Calculated properties

At the PET-OMAD-S+D3(BJ) (machine-learned potential) level, antifluorite dilithium selenide shows a lattice thermal conductivity at 300 K, averaged over x, y and z of 14.47 W m-1 K-1 and an average κL at 300 K (isotopically pure) of 16.37 W m-1 K-1. At the PET-MAD-S 1.6 (machine-learned potential) level, tetragonal CdHgS2 (space group P-4m2) shows a lattice thermal conductivity at 300 K, averaged over x, y and z of 1.023 W m-1 K-1, an in-plane (⊥ c) lattice thermal conductivity at 300 K of 1.179 W m-1 K-1, a κL along the c axis at 300 K of 0.710 W m-1 K-1 and an average κL at 300 K (isotopically pure) of 1.031 W m-1 K-1. At the PET-OMat-S+D3(BJ) (machine-learned potential) level, trigonal Zn2STe (space group P3m1) shows a lattice thermal conductivity at 300 K, averaged over x, y and z of 7.247 W m-1 K-1, an in-plane (⊥ c) lattice thermal conductivity at 300 K of 7.784 W m-1 K-1, a κL along the c axis at 300 K of 6.173 W m-1 K-1 and an average κL at 300 K (isotopically pure) of 7.474 W m-1 K-1. At the PET-MAD-S 1.6 (machine-learned potential) level, wurtzite zinc monoxide ((0001)-plane biaxial strain: +1.6%) shows a lattice thermal conductivity at 300 K, averaged over x, y and z of 51.95 W m-1 K-1, an in-plane (⊥ c) lattice thermal conductivity at 300 K of 49.11 W m-1 K-1, a κL along the c axis at 300 K of 57.62 W m-1 K-1 and an average κL at 300 K (isotopically pure) of 57.57 W m-1 K-1. Measurements on unstrained ZnO (P63mc) find a thermal conductivity of 42 W/(m K) (in the basal plane, 295 K, time-domain thermoreflectance) and a thermal conductivity of 54 W/(m K) (single crystal, along c, 300 K). Measurements on unstrained ZnO (wurtzite, P63mc) find a thermal conductivity of 0.54 W/(cm K) (approximate value).